First-principles data

Bi2SbTe3 (P-3m1)
functional: PET-OMat-S (machine-learned potential)
formation energy: -0.04 eV/atom

GaY3N4 (P-43m)
functional: PBEsol
shear modulus (Hill average): 31.40 GPa
Young's modulus (Hill average): 86.95 GPa
elastic constant C11: 148.1 GPa
elastic constant C12: 114.2 GPa
elastic constant C44: 47.33 GPa

CoTiO3 (R-3)
functional: r²SCAN
theoretical band gap: 0.99 eV
experimental value: band gap = 2.2 eV

TaNbTe8 (P422)
functional: PBEsol
shear modulus (Hill average): 21.10 GPa
Young's modulus (Hill average): 53.61 GPa
elastic constant C11: 86.22 GPa
elastic constant C12: 20.07 GPa
elastic constant C13: 12.84 GPa
elastic constant C33: 86.33 GPa

ferroelectric orthorhombic ZrO2, -2.4% [100] uniaxial strain
functional: HSE06@PBE
theoretical band gap: 5.80 eV
experimental value: unstrained ZrO2 (P21/c): band gap = 5.3 eV

CaTiO3 (Amm2)
functional: PBEsol
theoretical smallest direct gap: 2.946 eV
experimental value: CaTiO3 (orthorhombic perovskite, Pnma): smallest direct gap = 3.5 eV (Gamma-Gamma, approximate)

AgCu3Co2Sn2 (Amm2)
functional: MACE-MPA-0 (machine-learned potential)
bulk modulus: 111 GPa

Hf3Ti5Si8 (Pmm2)
functional: r²SCAN
density of states within about 0.4 eV of the Fermi level: 0.469 states/eV per atom

SnSi5C6 (P3m1), -1.5% [11-20] uniaxial strain
functional: LDA
mean transverse strain: 0.237 %

ordered Sn0.25Si0.75C (P3m1), (0001) in-plane biaxial strain of +1.5%
functional: PBEsol
strain normal to the (0001) plane: -0.377 %

ordered ZnS0.5Se0.5 (P3m1), +4.5% [11-20] uniaxial strain
functional: Stillinger-Weber (force field)
volume: 21.8 Å³/atom

TiSiC2 (R3m), -1% uniaxial strain along [0001]
functional: PBE
energy relative to the unstrained cell: 1.211 meV/atom
uniaxial stress, positive in tension: -3.206 GPa

AlPb2NbO6 (I4mm), 100% unlike-species pairs, Amm2 ordering
functional: r²SCAN
formation energy: -2.36 eV/atom

YBiCr2O6 (R3), (0001) in-plane biaxial strain of +3.6%
functional: WC
net magnetic moment: 0.60 μB/atom

Ta2CrAg2 (Fmmm), at p = 7.5 GPa
functional: PBE
net magnetic moment: 0.72 μB/atom

GeSi3O8 (C2/m)
functional: PBE
hole mass (harmonic mean over directions): 1.302 m_e

Ti2SiV (P4/mmm)
functional: PBEsol
density: 5.105 g/cm³
mean distance to the nearest neighbour: 2.658 Å
lattice constant a: 4.099 Å
lattice constant c: 3.384 Å
mean distance from the V site to its 12 nearest neighbours: 2.738 Å

VO2 (Fm-3m), at p = 3 GPa
functional: PBE
volume: 8.8 Å³/atom
experimental value: VO2 (P21/c) at ambient pressure: volume = 9.79 Å³/atom (diffraction)

ordered In0.5Al0.5Sb (R3m)
functional: PBEsol
volume: 31.8 Å³/atom

Fe9CoPd2 (P4/mmm), (001) in-plane biaxial strain of -0.75%
functional: LDA
density of states within about 0.4 eV of the Fermi level: 1.064 states/eV per atom
spin polarisation near the Fermi level: -28.00 %
largest spin moment on one atom: 2.702 μB

osbornite (TiN), at p = 10 GPa
functional: PBEsol
theoretical band gap: 0.00 eV
experimental value: TiN (rock-salt (B1), Fm-3m) at ambient pressure: band gap = 0 eV (a metal, no gap)

rutile SnO2 (P42/mnm)
functional: GW (G0W0 from PBE)
theoretical band gap: 2.44 eV
experimental value: band gap = 3.8 eV (rutile, powder, UV-vis-NIR diffuse reflectance)

ordered Cs0.5Rb0.5Ga3 (Cm)
functional: PBEsol
remark: doubtful: the gap is so narrow that the bands may be inverted
hole mass (harmonic mean over directions): 0.163 m_e

ω-Nb (P6/mmm)
functional: rSCAN
density of states within about 0.2 eV of the Fermi level: 0.884 states/eV per atom
mean Fermi velocity: 4.953 10⁵ m/s

ordered Cs0.25K0.75Cl (Pm-3m), (001) plane strained biaxially by +1.6%, remaining dimensions unchanged
functional: PBE
lowest optical phonon at the zone centre (negative if imaginary): 35.33 cm⁻¹

ordered Sn0.5GeSi1.5N4 (Pm)
functional: PBE
lowest optical phonon at the zone centre (negative if imaginary): 91.07 cm⁻¹
mean electronic relative permittivity: 5.032
long-wavelength refractive index (mean over directions): 2.243

Cs2PdC2 (P-3m1)
functional: HSE06@PBE
theoretical smallest direct gap: 2.753 eV

MgCdZn2S4 (P3m1), -0.75% biaxial strain in the (0001) plane
functional: r²SCAN
volume: 21.5 Å³/atom

Pd7Se2 (P21/c)
functional: PBEsol
theoretical band gap: 0.00 eV

double perovskite Sr2CuWO6, -1.5% [100] uniaxial strain
functional: PBE
net magnetic moment: 0.09 μB/atom

ordered In0.5GaAl0.5O3 (Cm), at p = 3 GPa
functional: MACE-MPA-0+D3(BJ) (machine-learned potential)
volume: 11.0 Å³/atom

KNbO3 (P4mm)
functional: PBE
volume: 13.5 Å³/atom
experimental value: volume = 12.98 Å³/atom (diffraction)